- uzonite (As4S5): GW (G0W0@r2SCAN) calculated band gap Eg 3.22 eV
- monoclinic F4Sn [C2/c]: r2SCANh calculated band gap Eg 5.19 eV
- δ-GaSe, -2.4% strain applied along the [1-100] axis: HSE06+D3 calculated band gap Eg 2.01 eV; vs measured: GaSe (P63mc): band gap = 3.5 eV (film, 1 layer, 77 K, scanning tunnelling spectroscopy)
- cubic GaNiPtRh [F-43m], biaxial ε∥ = +0.75%, (110) plane: r²SCAN calculated band gap Eg 0.00 eV
- FeMg6Ge2 [P-62m], -1.5% biaxial strain in the (11-20) plane: HSE calculated band gap Eg 0.00 eV
- orthorhombic Cl5La2O2 [Cmmm]: GGA-PBEsol calculated band gap Eg 0.00 eV
- orthorhombic ordered Ta0.5Nb0.5Pt4 [Cmmm]: HSE calculated band gap Eg 0.00 eV
- trigonal Hf4Se8Te2Zr [P3m1], external pressure of 4 GPa: r2SCAN+rVV10 calculated band gap Eg 0.00 eV
- tetragonal BeCu2F4 [I-42m]: GGA-PBEsol calculated band gap Eg 0.21 eV
- tetragonal InLu2Ni4Si3 [P-4m2]: HSE calculated band gap Eg 0.00 eV
- tetragonal PSSb2Sc4 [P4/mmm]: r2SCAN+SOC calculated band gap Eg 0.00 eV
- rhombohedral Ag4Cl5Cu [R3m], biaxial ε∥ = +0.8%, (0001) plane: HSE calculated band gap Eg 2.08 eV
- tetragonal Cu9GeHg2 [P4/mmm]: optB88-vdW calculated band gap Eg 0.00 eV
- O [Cmcm], started as Cmcm: HSE06+D3(BJ) (remark: doubtful: it relaxed to a cell whose proportions differ from the given one's by over 8%) calculated band gap Eg 2.34 eV
- BaSrZrTiO6 [F-43m], +3% uniaxial strain along [001]: HSE calculated band gap Eg 3.77 eV
- Pu2Pd2In [P4/mbm]: HSE (remark: not the ground state) calculated band gap Eg 0.00 eV